Calculations on MgCr2O7 (R-3) with r2SCAN+rVV10 yield a theoretical bandgap energy of 2.89 eV.
Calculations on K2TaSbO6 (Imma) with hybrid DFT (HSE06) yield a theoretical bandgap energy of 4.62 eV.
Calculations on Na$_{3}$(NH$_{2}$)$_{2}$Br (P$\bar{1}$) with HSE06+D3 yield a theoretical bandgap energy of 3.74 eV.
Calculations on LiSbS$_{2}$ (R$\bar{3}$) with G0W0 with spin-orbit coupling yield a theoretical bandgap energy of 2.30 eV.
With DFT (r2SCAN), we obtain for K4Al3Si3O12Cl (P-43n) a theoretical bandgap energy of 5.19 eV.
With r2SCAN+rVV10, we obtain for InGe$_{2}$Se$_{2}$Br$_{3}$ (R3m) a theoretical bandgap energy of 1.50 eV.
Calculations on cristobalite-type BPO4 (I-4) with DD-RSH-CAM yield a theoretical bandgap energy of 12.42 eV.
Calculations on LiFeSb (F$\bar{4}$3m) with DFT (r2SCAN) yield a theoretical bandgap energy of 0.00 eV.
With hybrid DFT (HSE06), we obtain for Tl$_{2}$Bi$_{2}$SnO$_{6}$ (P$\bar{3}$) a theoretical bandgap energy of 2.27 eV.
With hybrid DFT (HSE06), we obtain for GaAsH$_{2}$Cl$_{2}$ (Pmmn) a theoretical bandgap energy of 3.74 eV.
With hybrid DFT (HSE06), we obtain for K2PdCl6 (Fm-3m) a theoretical bandgap energy of 2.45 eV.
Calculations on Ge7Sb2Se10 (R-3m) with hybrid DFT (HSE06) yield a theoretical bandgap energy of 0.28 eV.
With DFT (r2SCAN), we obtain for BiAl2S4 (P4/nnc) a theoretical bandgap energy of 2.97 eV.
With DFT (r2SCAN), we obtain for SrPt3P (P4mm) a theoretical bandgap energy of 0.00 eV. Experimentally, SrPt3P (P4/nmm) has a band gap of 0 eV (a metal, no gap).
Calculations on SiCH2Br2 (Ima2, No. 46) with r2SCAN+rVV10 yield a theoretical bandgap energy of 4.67 eV.
With hybrid DFT (HSE06), we obtain for KGa$_{3}$ (I$\bar{4}$m2) a theoretical bandgap energy of 0.57 eV.
With hybrid DFT (HSE06), we obtain for Ba2BiTaO6 (I4/m) a theoretical bandgap energy of 3.77 eV. Measurements on Ba2BiTaO6 (R-3) find a band gap of 3.2 eV (film, 40 nm, optical absorption).
Calculations on K$_{3}$Au$_{3}$Sb$_{2}$ (R$\bar{3}$m) with G0W0 with spin-orbit coupling yield a theoretical bandgap energy of 1.28 eV.
Calculations on BiI$_{3}$ (Cmcm) with hybrid DFT (HSE06) yield a theoretical bandgap energy of 2.60 eV. As measured, BiI3 (R-3) has a band gap of 1.7 eV.
Calculations on SnIBr (Pnma) with G0W0 with spin-orbit coupling yield a theoretical bandgap energy of 3.40 eV.
Calculations on Al$_{3}$O$_{3}$N (R$\bar{3}$m) with hybrid DFT (HSE06) yield a theoretical bandgap energy of 5.86 eV.
Calculations on SrLaBr$_{5}$ (Cc) with DD-r2SCANH with spin-orbit coupling yield a theoretical bandgap energy of 5.59 eV.
Calculations on PtBr$_{2}$ (P2$_{1}$/c) with hybrid DFT (HSE06) yield a theoretical bandgap energy of 1.84 eV.
Calculations on KAuTe$_{2}$ (P4/mbm) with DD-r2SCANH with spin-orbit coupling yield a theoretical bandgap energy of 1.08 eV.
Calculations on Rb2HfF6 (P-3m1) with DD-r2SCANH with spin-orbit coupling yield a theoretical bandgap energy of 13.13 eV.
Calculations on ThAg$_{2}$As$_{2}$ (P$\bar{3}$m1) with DFT (r2SCAN) yield a theoretical bandgap energy of 1.18 eV.
Calculations on CsInGeTe$_{4}$ (P2) with r2SCAN+rVV10 yield a theoretical bandgap energy of 0.35 eV.
With DFT (r2SCAN), we obtain for LiN (P6/m) a theoretical bandgap energy of 0.00 eV.
Calculations on Sr7CaSi4S16 (P1) with hybrid DFT (HSE06) yield a theoretical bandgap energy of 4.04 eV.
Calculations on CaYMg$_{2}$ (Fm$\bar{3}$m) with DFT (r2SCAN) yield a theoretical bandgap energy of 0.00 eV.
Calculations on Cs$_{2}$SnF$_{6}$ (P$\bar{3}$m1) with hybrid DFT (HSE06) yield a theoretical bandgap energy of 8.05 eV.
Calculations on RbZn$_{4}$P$_{3}$ (P4/mmm) with hybrid DFT (HSE06) yield a theoretical bandgap energy of 0.95 eV.